Computed values

Compound & Symmetry & Case & Functional & Remark & Result & lab value \\
\hline
Hf5Si3N & P63/mcm & (10-11) surface & r²SCAN & - & work function 3.4 eV & - \\
Li$_{3}$Cd$_{8}$ & R$\bar{3}$m, rhombohedral & - & r2SCAN+rVV10 & - & bulk modulus 52 GPa & - \\
Nd3CuO & Cmcm & - & r2SCAN, from the optical spectrum & - & plasma energy of the free electrons 2.96 eV & - \\
(110) FeCo$_{2}$ surface & I4/mmm, tetragonal & - & r²SCAN & - & work function 4.9 eV & - \\
(116) chalcopyrite BeGeAs$_{2}$ surface & - & - & r2SCAN+rVV10 & - & surface energy 1.1 J/m2 & - \\
YPtF7 & P21 & - & r2SCAN0 & without LO-TO splitting & highest zone-center phonon 690 cm-1 & - \\
stillwellite-type BaBAsO$_{5}$ & - & - & r²SCAN & - & hydrostatic piezoelectric coefficient 0.0 pC/N; largest piezoelectric shear coefficient 4.3 pC/N; largest coupling of a shear thickness vibration 0.9 %; sensing figure of a clamped film 3.45 GV/m & - \\
Mg$_{2}$Cd$_{3}$TeS$_{4}$ & I$\bar{4}$m2, tetragonal & - & DD-r2SCANH with spin-orbit coupling & - & excess of the least direct gap over the band gap by DD-r2SCANH 0.00 eV & - \\
MgHgSi$_{2}$P$_{4}$ & I$\bar{4}$, tetragonal & - & Boltzmann equation in r2SCAN & - & share of the lattice thermal conductivity that is tunnelling between modes at 300 K by the Boltzmann equation in r2SCAN 1.66 %; ratio of the best direction's lattice thermal conductivity to the worst's at 300 K by the Boltzmann equation in r2SCAN 1.02; lattice thermal conductivity in its worst direction at 300 K by the Boltzmann equation in r2SCAN 7.10 W/(m K); mean width of the phonons, as a share of their frequency, at 300 K by the Boltzmann equation in r2SCAN 1.19 %; mean lattice thermal conductivity at 300 K by the Boltzmann equation in r2SCAN 7.22 W/(m K) & - \\
(210) CaMg$_{3}$Zn surface & P2$_{1}$/m, monoclinic & - & r²SCAN & - & surface energy 0.7 J/m2 & - \\
MnPd$_{2}$ & Pnma, orthorhombic & - & r²SCAN & - & volume 15 Å³/atom & - \\
InGeTe3 & R-3 & - & r2SCAN+rVV10 & - & volume 32 Å³/atom & - \\
GeAs$_{4}$Se$_{7}$ & P$\bar{3}$m1, trigonal & - & an optimally tuned hybrid (PBE-based, with a spin-orbit correction) & - & calculated excess of the least direct gap over the band gap, by the optimally tuned hybrid 0.00 eV & - \\
ordered MgTe$_{0.75}$S$_{0.25}$ & Pmm2, orthorhombic & - & HSE06 & - & calculated least direct gap 2.73 eV; calculated band gap with spin-orbit coupling 2.55 eV & - \\
Cd2SnO4 & Pbam & - & r2SCANh & - & volume 13 Å³/atom & volume 12.51 Å³/atom (diffraction) \\
Ga$_{2}$AlSb$_{3}$ & I$\bar{4}$m2, tetragonal & - & HSE06 & - & calculated least direct gap 1.18 eV & - \\
NdFe4Co(11-20) surface & P-6m2, #187 & - & r²SCAN & - & work function 3.7 eV & - \\
B31 RhSi & - & - & r²SCAN & - & product of λ and the phonons' mean square energy in r2SCAN, with any correction for spin-orbit coupling 162 meV²; logarithmic mean energy of the phonons that couple in r2SCAN, with any correction for spin-orbit coupling 15.1 meV & - \\
Ba$_{5}$Si$_{8}$O$_{21}$ & C2/c, monoclinic & - & r2SCAN0 & without LO-TO splitting & highest zone-center phonon 1224 cm-1 & - \\
BaAs$_{2}$ & Pc, monoclinic & - & TASK & - & calculated excess of the least direct gap over the band gap in TASK 0.00 eV & - \\
Bi2CuFeO6 & R3 & - & r2SCANh & - & formation energy -1.2 eV/atom & - \\
LiNbO3-type MnTiO$_{3}$ & - & - & r2SCAN+U & - & magnetic moment 0.0 μB/atom & - \\
La3Au3Bi4 & I-43d & - & r²SCAN & - & density 10.90 g/cm³; energy above competing phases -71 meV/atom; cohesive energy 4.05 eV/atom & - \\
CsCd$_{4}$P$_{3}$ & P4/mmm, tetragonal & - & r2SCAN+rVV10 & - & volume 26 Å³/atom & - \\